DFT results

Au2Mo4S9 (P21)
functional: HSE06+D3
computed Eg (direct): 1.37 eV
mass per unit volume: 6.56 g/cc
energy relative to competing phases: 58 meV atom⁻¹

In2Ga4Al2SbAs7 (Pm, monoclinic)
functional: DFT-HSE06
computed Eg (direct): 1.19 eV

InVO2F4 (P21/m, monoclinic)
functional: DFT-HSE06
computed Eg (direct): 5.10 eV
computed SOC-corrected band gap: 5.07 eV

Th2MgZnAs2N2 (P-4m2, tetragonal)
functional: r2SCANh
computed Eg (direct): 1.84 eV
computed SOC-corrected band gap: 1.67 eV
mass per unit volume: 7.79 g/cc
energy relative to competing phases: -15 meV atom⁻¹

Cs2Ge2O3 (I213, cubic)
functional: DFT-HSE06
computed Eg (direct): 2.43 eV
computed SOC-corrected band gap: 2.41 eV
mass per unit volume: 4.72 g/cc
energy relative to competing phases: 80 meV atom⁻¹

MgBeI4 (I222)
functional: DFT-HSE06
computed Eg (direct): 5.01 eV
computed SOC-corrected band gap: 4.64 eV

Cs2CuTaSe4 (P2/c, monoclinic)
functional: r2SCAN+rVV10
computed Eg (direct): 2.26 eV

SrCaHf2O6 (P42/nmc, tetragonal)
functional: r2SCAN+rVV10
computed Eg (direct): 4.75 eV

KMgBi (P4/nmm, tetragonal)
functional: DFT-HSE06
computed Eg (direct): 1.05 eV
lab value: band gap 0.02 eV (single crystal, 5.2 K, scanning tunnelling spectroscopy)

TiO(TeO3) (Pnma)
functional: DFT-HSE06
computed Eg (direct): 4.17 eV

CsCuHfSe3 (Cmcm)
functional: DFT-HSE06
computed Eg (direct): 1.20 eV
computed SOC-corrected band gap: 1.15 eV
mass per unit volume: 6.28 g/cc
energy relative to competing phases: -13 meV atom⁻¹
lab value: band gap 1.2 eV (powder, diffuse reflectance)

Si2O(BO3)2 (P321, trigonal)
functional: DFT-HSE06
computed Eg (direct): 7.64 eV